First-principles data

Ca2CdP2 [Cmc21] / HSE06 / calculated min. direct gap: 2.11 eV / calculated band gap including spin-orbit coupling: 1.97 eV [measured: optical gap = 1.98 eV (at an unstated temperature, by optical measurements)]
HfTaSi [#69] / r2SCAN / net magnetic moment μ: 0.0 μ_B/atom
SrPr<sub>4</sub>Sn<sub>15</sub> [#123], point defect C<sub>i</sub> / r2SCAN (remark: 4f moments left out) / C binding energy (one added atom): -2.59 eV / lattice volume expansion due to a single carbon interstitial: 15.2 Å^3 / ΔM<sub>tot</sub> of the cell on adding one C atom: 0.00 Bohr magnetons
Ti<sub>2</sub>VO<sub>4</sub> [#43] / r2SCAN+U+rVV10 / net magnetic moment μ: 0.1 μ_B/atom
Hg<sub>3</sub>CdS<sub>4</sub> [#121] / r2SCAN+rVV10 / compression modulus: 62 GPa
BiSbS3 [Pnma], (100) surface / HSE06, as a correction to r2SCAN+rVV10 / HSE06 ionisation potential (IP) for the lowest-energy facet: 5.81 eV / HSE06 electron affinity: 4.20 eV
Ba5Ge2N6 [C2/c], Mo on Ge's site / the study of a defect (r2SCAN, against HSE06's band edges, with one trapped carrier's self-interaction removed) / energy of formation of the defect with the Fermi energy at the gap centre, in the growth limit that favours it: 0.33 eV / ΔH<sub>f</sub> of the defect at E<sub>F</sub> = E<sub>VBM</sub> + E<sub>g</sub>/2 on its energetically preferred site, in its most favorable growth limit: 0.33 eV
LaAgSi<sub>2</sub> [#63] / r2SCAN / compression modulus: 92 GPa
NaTlNiF<sub>6</sub> [#163] / HSE06 / calculated bandgap energy: 3.9 eV
Ni47Cu16Sn [I4/mmm] / r2SCAN / compression modulus: 202 GPa
C54 TiGe2 [Fddd], (111) surface / r2SCAN / surface energy per unit area: 1.3 J m⁻²
CrW<sub>17</sub>Se<sub>36</sub> [#187] / HSE06+D3 / heat of formation: -0.6 eV/atom
NiLiSbO₄ [Imma] / HSE06 / calculated bandgap energy: 3.3 eV
Ni2SiO4 [Fd-3m], double counting: following, kelvin: 600 / r2SCAN+DMFT at 600 K / share of the density of states projected onto magnetic ions at the poorer gap edge in dynamical mean-field theory (0 if there is no gap or a wide band sets it): 55 %
Cu<sub>2</sub>InGaTe<sub>2</sub>Se<sub>2</sub>(12-1) surface [#5] / r2SCAN+rVV10 / surface energy per unit area: 0.5 J m⁻²
Zn₆Ag₆Nd [Immm], (110)-oriented surface / r2SCAN / surface energy per unit area: 1.1 J m⁻²
Tl<sub>2</sub>ErCl<sub>5</sub> [#62] / r2SCAN+rVV10 (remark: 4f moments left out) / net magnetic moment μ: 0.0 μ_B/atom
GaPO<sub>4</sub> (gallium orthophosphate) [#20], (011)-oriented surface / r2SCAN / ionization potential (IP): 8.2 eV
LaNi<sub>2</sub>In<sub>2</sub> [#12] / PBEsol / ρ: 8.09 g cm⁻³ / signed distance to the hull of all other phases (positive above): 4 meV/atom / total DOS at the Fermi energy: 0.60 per eV per atom
Mg<sub>2</sub>Au(102) surface [#62] / r2SCAN / surface energy per unit area: 0.9 J m⁻²
Sc2(CN2)3 [R-3c] / r2SCAN, averaged at 300 K, over all directions / ⟨m<sub>h</sub>*⟩: 2.47 m₀
LiSbF<sub>6</sub> (lithium hexafluoroantimonate(V)) [#225] / r2SCAN+rVV10 / G: 21 GPa / Young's modulus (Y): 54 GPa
NaInO<sub>2</sub> (sodium indate) [#166] / HSE06 / calculated min. direct gap: 3.67 eV [measured: band gap = 3.9 eV (powder)]
HfS (hafnium monosulfide) [#129] / r2SCAN / volume per atom: 18 A^3/atom